## LaAu<sub>2</sub>AlO<sub>4</sub> (C2/m)
GW (G0W0 from r2SCAN) results
calculated lowest direct bandgap: 2.588 eV

## silyl chloride (Cmc2<sub>1</sub>)
PET-OMat-S+D3(BJ) (machine-learned potential) results
atomic volume: 15.8 Å3/atom

## Y<sub>2</sub>O (P-3m1)
SevenNet-l3i5 (machine-learned potential) results
incompressibility: 83 GPa

## MgCrMn2B4 (Pmmm)
WC results
D(E) averaged from about 0.2 eV below to about 0.2 eV above E<sub>F</sub>: 0.448 states/eV per atom

## Pt<sub>7</sub>Ag<sub>4</sub> (C2/m)
EAM (force field) results
atomic volume: 15.3 Å3/atom

## FeCuS<sub>3</sub> (R-3)
HSEsol results
maximum spin magnetic moment on a single atom: 2.072 μB

## CdSe (P63/mmc)
r2SCAN+rVV10 results
atomic volume: 27.3 Å3/atom
observed: CdSe (P63mc): volume 28.05 Å³/atom (diffraction)

## Hf<sub>3</sub>ZrO<sub>8</sub> (R-3m)
LAK results
calculated bandgap energy: 4.20 eV

## Y7In2Se3 (C2/m), +1.5% biaxial strain in the (001) plane
r2SCAN results
lattice parameter a: 6.765 Å
lattice parameter b: 11.71 Å
lattice constant c: 8.687 Å
volumetric mass density: 5.443 g/cm3
average nearest-neighbor distance: 2.930 Å
shortest center-to-vertex distance in the Se coordination polyhedron: 2.809 Å

## Fe<sub>5</sub>Sn (P-3m1), -1.5% biaxial strain in the (0001) plane
PBEsol results
lattice parameter a: 4.024 Å
lattice constant c: 5.214 Å
volumetric mass density: 9.039 g/cm3
average nearest-neighbor distance: 2.424 Å
shortest center-to-vertex distance in the Fe coordination polyhedron: 2.375 Å
first-shell Fe bond distance (max.): 2.907 Å

## In<sub>2</sub>Al<sub>3</sub>P<sub>5</sub> (R3m)
r2SCAN results
hole effective mass m<sub>h</sub>* harmonically averaged over directions: 0.320 m₀

## MnFe<sub>3</sub>Co<sub>2</sub>Pd<sub>4</sub> (Pmm2)
PET-OMat-S (machine-learned potential) results
enthalpy of formation: 0.02 eV/atom

## PtPd<sub>2</sub>Ni<sub>6</sub> (C2/m)
r2SCAN results
net magnetization: 0.67 μB/atom

## TiFe<sub>4</sub>Zn (F-43m), -0.8% biaxial strain in the (110) plane
PBEsol results
remark: doubtful
net magnetization: 0.93 μB/atom

## MnCr<sub>2</sub>Co<sub>3</sub> (C2/m), on the lattice of MnPt2Co3
HISS results
remark: doubtful: the cell isn't fully relaxed
calculated bandgap energy: 0.00 eV

## C<sub>2</sub>H<sub>4</sub>P<sub>4</sub> (Cc)
vdW-DF3-opt1 results
hole effective mass m<sub>h</sub>* harmonically averaged over directions: 1.374 m₀

## Y<sub>4</sub>Ag<sub>4</sub>Se<sub>3</sub>STe<sub>4</sub> (Pm), +5.4% shear strain between [001] and [010]
r2SCAN results
hole effective mass m<sub>h</sub>* harmonically averaged over directions: 0.642 m₀
total energy per atom referenced to zero strain: 4.899 meV/atom
shearing stress (τ): 1.046 GPa

## Ti<sub>3</sub>TaC<sub>3</sub> (Cmcm)
r2SCAN+SOC results
D(E) averaged from about 0.4 eV below to about 0.4 eV above E<sub>F</sub>: 0.347 states/eV per atom

## C<sub>7</sub>H<sub>5</sub>As (Pc)
rev-vdW-DF2 results
remark: doubtful: it includes the strain energy of another functional's geometry
enthalpy of formation: 0.31 eV/atom

## cuprite red copper oxide, +4.5% shear strain between [110] and [001]
PET-OMAD-S (machine-learned potential) results
total energy per atom referenced to zero strain: -0.411 meV/atom
shearing stress (τ): -0.082 GPa

## iron mononitride (F-43m), on the lattice of ZnN
LDA results
net magnetization: 0.00 μB/atom

## ZrAu<sub>7</sub> (Fm-3m)
PET-OMat-S (machine-learned potential) results
atomic volume: 18.3 Å3/atom

## LaAu (P6<sub>3</sub>/mmc)
PBEsol results
D(E) averaged from about 0.2 eV below to about 0.2 eV above E<sub>F</sub>: 1.059 states/eV per atom
average band velocity magnitude at E<sub>F</sub>: 2.432 10⁵ m/s

## CaGe2P2 (R-3m)
r2SCAN-L results
D(E) averaged from about 0.2 eV below to about 0.2 eV above E<sub>F</sub>: 0.062 states/eV per atom